Computed values

TaTiC2 (P4/mmm, tetragonal) | PBEsol | density of electronic states g(E) within roughly 0.2 eV on either side of the Fermi level 0.294 states/eV per atom | average Fermi velocity 6.840 10⁵ m/s | VRH shear modulus G 230.3 GPa | isotropic Young's modulus in the Voigt–Reuss–Hill (VRH) scheme 553.5 GPa | second-order elastic constant C11 601.9 GPa | second-order elastic constant C12 209.1 GPa
2H-BaMnO3 (P63/mmc) | PET-OMat-S (machine-learned potential) (remark: not the ground state) | cell volume per atom 14.4 Å³ per atom [experiment: volume = 13.54 Å³/atom (diffraction)]
ZnTiCO (R3m) | revPBE (remark: doubtful: the gap is so narrow that the bands may be crossed or inverted) | calculated minimum direct energy gap 1.148 eV
ZrTiO4 (I-4m2), +3% biaxial strain in the (001) plane | PBE | elastic strain energy 17.49 meV/atom | mean in-plane stress σ∥ (positive = tensile) 7.255 GPa
ordered Ti0.5Zr0.5C (P4/mmm, tetragonal) | PBE | Debye temperature ΘD from the average sound velocity 775.0 K
TiZr2NbSi4 (Pmmm), +2.4% biaxial strain in the (001) plane | PBE | density of electronic states g(E) within roughly 0.2 eV on either side of the Fermi level 0.529 states/eV per atom
SC16 GaAs, -3% equibiaxial strain in (111) | r²SCAN+D3(BJ) | elastic strain energy 20.19 meV/atom | mean in-plane stress σ∥ (positive = tensile) -5.384 GPa
MoTiN2 (P-6m2, hexagonal) | PBEsol | minimum optical phonon frequency ω_min at the Γ point (imaginary modes negative) 245.9 cm^-1
Ta2ScLuSe8 (Cm, monoclinic) | PBE | harmonic mean of the directional hole effective masses 0.514 m_0
Ca6CN2Te (P4/mmm, tetragonal) | PBEsol | a-axis lattice constant 4.667 Å | cell parameter along the c axis 9.374 Å | theoretical density 3.319 g cm⁻³ | mean distance to the closest neighbouring atom 2.518 Å
ordered ZnS0.5Se0.5 (P3m1, trigonal) | PBEsol | cell volume per atom 20.8 Å³ per atom
ordered Ba0.5Sr0.5TiO3 (P4/mmm, tetragonal) | PBE | formation enthalpy -3.12 eV/atom